Calculated properties

compound; space group; system; method; result; measured
LiCu2Ge; Fm-3m, No. 225; -; DFT-PBEsol; atomic volume 12 Å³/atom; volume 12.78 Å³/atom (diffraction)
NbMo7C4; P3m1, No. 156; -; SG4; formation energy per atom -0.2 eV/atom; -
Co2ZrGe2; I4/mmm, No. 139; (110) in-plane biaxial strain of -0.8%; DFT (r2SCAN); lowest zone-centre optic mode frequency (negative when imaginary) 144.0 cm-1; -
KMg4Sb3; P4/mmm, No. 123; -; AM05; "directionally averaged hole effective mass (harmonic mean) 0.449 m_e; G_VRH 8.32 GPa; VRH Young's modulus 22.30 GPa; elastic modulus C11 61.09 GPa; elastic modulus C12 10.80 GPa"; -